{"compound": "ZnGaAsS", "space_group": "R3m", "system": "(0001) plane strained biaxially by +1.6%, remaining dimensions unchanged", "method": "WC", "theoretical smallest direct gap [eV]": 0.686}
{"compound": "MoInO4", "space_group": "P-3m1", "method": "HSE06 hybrid DFT", "theoretical smallest direct gap [eV]": 4.728}
{"compound": "GaAl2N3", "space_group": "Imm2", "measured": "GaAl2N3 (alloy, P63mc): band gap 4.87 eV (film, optical transmittance and reflectance)", "method": "r2SCAN meta-GGA", "theoretical smallest direct gap [eV]": 3.825}
{"compound": "InAl2BP4", "space_group": "Cm", "method": "HSE06@PBE", "theoretical smallest direct gap [eV]": 1.202}